## AlAuSe2 in P4_2/m
r2SCAN+rVV10 results
shear modulus: 9 GPa
Young's modulus: 23 GPa

## RuCoSrO5 in C2/c
r2SCAN+U results
density: 5.28 g/cm³
energy above competing phases: 38 meV/atom

## Ba3Te4O11 in P-1, (01-1) surface
r2SCAN results
surface energy: 0.32 J/m²

## HoAl3 in Pm-3m
r2SCAN results
volume: 18.8 Å³ per atom
experiment: HoAl3 (R-3m): volume = 18.98 Å³/atom (diffraction)

## ZrHf4N5 in I4/m
PBEsol results
net magnetic moment: 0.00 μB per atom

## AlSO5H in C2/c
r2SCAN results
formation energy: -2.00 eV per atom

## wurtzite-stannite copper zinc silicon sulfide
DD-r2SCANH with spin-orbit coupling results
theoretical band gap: 2.88 eV
experiment: band gap = 2.97 eV (wurtz-stannite, 300 K, indirect)

## Cd3Pt(H2PO3)8·4H2O in P1
r2SCAN+rVV10 results
remark: the magnetic order is undecided
largest atomic moment: 1.32 μB
magnetisation: 0.04 T
lead of parallel spins over the best other order: 0.0 meV per magnetic atom